Within HSE06+D3, monoclinic GaBr2I [#12] is found to have a theoretical band gap of 3.92 eV. tetragonal Al4NP2As [#115] was studied in LAK, where its theoretical band gap equals 1.59 eV. Within HSEsol, monoclinic AgSbS [#12] (remark: doubtful: this method may have relaxed the cell to another structure than the given one) is found to have a theoretical band gap of 0.52 eV. tetragonal Rb2SeI4 [#139] (in the K2SeI4 lattice) was studied in optB88-vdW, where its theoretical band gap equals 1.22 eV. Within DD-RSH-CAM+SOC, monoclinic BiCaS2Cl [#12] is found to have a theoretical band gap of 2.81 eV. Within HSE06 hybrid DFT, triclinic InNa3I2Cl4 [#2] ((001) in-plane biaxial strain of +3%) is found to have a theoretical band gap of 3.09 eV. In the lab, CuSrO2 (Cmcm) shows an optical gap of 1.42 eV (roughly, for light polarised along the Cu–O chains, at 300 K, by optical absorption and photoreflectance, on a single crystal). Within HSE06 hybrid DFT, infinite-layer CuSrO2 ((001) in-plane biaxial strain of -0.8%) is found to have a theoretical band gap of 0.00 eV. Within PBEsol+SOC, hexagonal Hf2OS [#194] is found to have a theoretical band gap of 0.00 eV. tetragonal Ga3Os [#136] ((001) in-plane biaxial strain of +2.4%) was studied in SCAN+rVV10, where its theoretical band gap equals 0.77 eV. orthorhombic InLuLaF7 [#38] was studied in WC, where its theoretical band gap equals 4.24 eV. Within HSE06 hybrid DFT, YAu2Mg2 [I4/mmm] is found to have a theoretical band gap of 0.00 eV. IrPS [P213] was studied in HSE06 hybrid DFT, where its theoretical band gap equals 2.67 eV.